Simulation summary

crystal & symmetry & system & method & calculated smallest direct gap [eV] & measured \\
\hline
Zr$_{2}$GeSiO$_{8}$ & P$\bar{4}$m2, tetragonal & -1.5% biaxial strain in the (100) plane & PBE0@PBE & 7.121 & - \\
MoSTe & R3m, rhombohedral & +1.2% biaxial strain in the (0001) plane & GW (G₀W₀@PBEsol) & 1.647 & - \\
10H-SiC & P3m1, trigonal & -1% uniaxial strain along [0001] & HSE06@PBE & 4.184 & unstrained SiC (cubic, F-43m): smallest direct gap = 6.0 eV (300 K) \\
zincblende GaN & F$\bar{4}$3m, cubic & - & GW (G₀W₀@LDA) & 3.048 & band gap = 3.3 eV (cubic) \\
Li$_{2}$GeO$_{3}$ & Cmc2$_{1}$, orthorhombic & - & DFT-LDA & 3.750 & optical gap = 6.0 eV \\
NaScZn4P4 & P2/m & - & HSE06 hybrid DFT & 0.828 & - \\
MgSnO$_{2}$ & P4mm, tetragonal & - & PBE0@PBE & 3.612 & - \\
Sr$_{2}$AlSbO$_{6}$ & Fm$\bar{3}$m, cubic & - & GW (G₀W₀@PBE) & 4.310 & - \\